Simulation summary

At the MACE-MPA-0 (machine-learned potential) level, zinc blende Si0.5Ge0.5 (+1% biaxial strain in the (001) plane, other dimensions held) (remark: without LO-TO splitting) shows a highest phonon wavenumber at q = 0 (without LO–TO splitting) of 305 cm^-1. In the lab, Si0.5Ge0.5 (diamond-type random alloy, Fd-3m) shows a highest zone-centre phonon of 490 cm⁻¹ (film, 300 K, Raman scattering).
At the DFT (PBEsol) level, LiInSe2 (P-4m2) (remark: without LO-TO splitting) shows a highest phonon wavenumber at q = 0 (without LO–TO splitting) of 356 cm^-1.
According to PET-OMat-S (machine-learned potential), TiWZrC2 (R3m) (remark: without LO-TO splitting) has a highest phonon wavenumber at q = 0 (without LO–TO splitting) of 592 cm^-1.
At the DFT (PBE) level, TiO2 (Fd-3m) (+1.5% biaxial strain in the (001) plane) (remark: without LO-TO splitting) shows a highest phonon wavenumber at q = 0 (without LO–TO splitting) of 960 cm^-1. In experiments on unstrained TiO2 (rutile, P42/mnm), the highest zone-centre phonon is 826 cm⁻¹ (B2g, highest Raman-active mode).